Simulation summary

Calculations on rhombohedral Cd$_6$ZnTe$_7$ [R3m] with AM05 (remark: doubtful: it includes the strain energy of another functional's geometry) yield a formation energy from the elements of -0.40 eV atom⁻¹.

With GGA-PBEsol, we obtain for tetragonal ordered Hg$_{0.5}$Zn$_{0.5}$S [I$\bar{4}$2d] (at 4.5 GPa) a lowest optical phonon frequency at Γ (imaginary shown as negative) of 30.15 1/cm.

Calculations on hexagonal Sc$_3$Os$_3$Ge$_2$Si [P$\bar{6}$2m] with SCAN (remark: doubtful: it includes the strain energy of another functional's geometry) yield a formation energy from the elements of -0.88 eV atom⁻¹.

Calculations on hexagonal Ti$_6$ZnSn$_2$ [P$\bar{6}$2m] with GGA-PBEsol yield a ρ(300 K) of 71.8 μΩ·cm.

Calculations on ZnCdN12 [P1] with GGA-PBEsol yield a hole conductivity effective mass (directional harmonic mean) of 2.926 m_0, a shear modulus (VRH average) of 5.61 GPa, a Hill Young's modulus E$_H$ of 14.92 GPa, a highest Γ-point phonon frequency of the simulation cell of 2211 1/cm, a ν$_{VRH}$ of 0.331 and a longitudinal sound speed in the polycrystalline material of 2.868 km/s.

Calculations on tetragonal Sr$_2$BiH$_2$ [I4/mmm] with r²SCAN yield a mean atomic volume of 23.5 Å3/atom.

Calculations on monoclinic ordered Mo$_{0.25}$W$_{0.75}$O$_3$ [Pm] (-0.8% biaxial strain in the (001) plane) with HSE yield a lowest optical phonon frequency at Γ (imaginary shown as negative) of -47.22 1/cm.

Calculations on cubic RbKO [F$\bar{4}$3m] with DFT-LDA yield a bulk elastic modulus of 36 GPa.

Calculations on orthorhombic ordered PbSbO$_2$Br$_{0.5}$Cl$_{0.5}$ [Amm2] (-1.6% uniaxial strain along [001]) with HSE yield a calculated energy gap of 2.77 eV.

Calculations on rhombohedral ordered Mg$_{0.75}$Zn$_{0.25}$Se$_{0.25}$Te$_{0.75}$ [R3m] with r2SCAN+D3(BJ)-ATM yield a hole conductivity effective mass (directional harmonic mean) of 0.399 m_0.

With rigid-ion Morse (force field), we obtain for orthorhombic SrZnO$_2$ [Pnma] a mean atomic volume of 13.9 Å3/atom. As measured, it has a volume of 13.90 Å³/atom (diffraction).

Calculations on trigonal Ba$_3$HfSn$_2$O$_9$ [P$\bar{3}$m1] with GGA-PBEsol yield a bulk elastic modulus of 160 GPa.

With DFT-LDA, we obtain for trigonal HfSnPtS$_6$ [P3m1] a hole conductivity effective mass (directional harmonic mean) of 1.300 m_0.

With r²SCAN, we obtain for hexagonal VGe$_2$ [P6$_2$22] (remark: without LO-TO splitting) a highest Γ-point phonon frequency of 283 1/cm.

Calculations on orthorhombic C$_5$Si$_3$ [Amm2] with HSE yield a formation energy from the elements of 0.80 eV atom⁻¹.

Calculations on In3B2P3As2 [Imm2] with r²SCAN (remark: doubtful: the gap is so narrow that the bands may be inverted) yield a conduction-band effective mass of 0.11 m_0.

Calculations on trigonal Cs$_2$PbCl$_6$ [P$\bar{3}$m1] with HISS+SOC yield a conduction-band effective mass of 0.76 m_0.

Calculations on cubic Hf$_2$CuIr [Fm$\bar{3}$m] with r2SCAN-L yield an average DOS within approximately ±0.2 eV of the Fermi level of 0.673 states/eV per atom.

With GGA-PBEsol, we obtain for tetragonal ordered Sn$_{0.25}$Ge$_{0.5}$Si$_{0.25}$S$_2$ [P$\bar{4}$] a lowest optical phonon frequency at Γ (imaginary shown as negative) of 57.97 1/cm, a mean electronic dielectric constant ε$_∞$ of 5.987, a n$_{avg}$ (long-wavelength limit, mean over directions) of 2.447 and an optical birefringence (extraordinary minus ordinary) of 0.080.

Calculations on tetragonal Na$_2$KPS$_4$ [I$\bar{4}$2m] with HSE yield a conduction-band effective mass of 0.67 m_0.

With r²SCAN, we obtain for Ca3Al4Ga2 [P-62m] (remark: doubtful) an average DOS within approximately ±0.2 eV of the Fermi level of 0.328 states/eV per atom.

With HSE, we obtain for monoclinic LiMnO$_2$ [P2/c] a calculated energy gap of 3.47 eV.

Calculations on monoclinic Pt$_5$Zn [C2/m] with HSE yield an average DOS within approximately ±0.2 eV of the Fermi level of 0.642 states/eV per atom.

Calculations on B2 AlCo [Pm$\bar{3}$m] with HISS (remark: doubtful) yield an average DOS within approximately ±0.4 eV of the Fermi level of 0.220 states/eV per atom and a highest Γ-point phonon frequency of the simulation cell of 421.3 1/cm.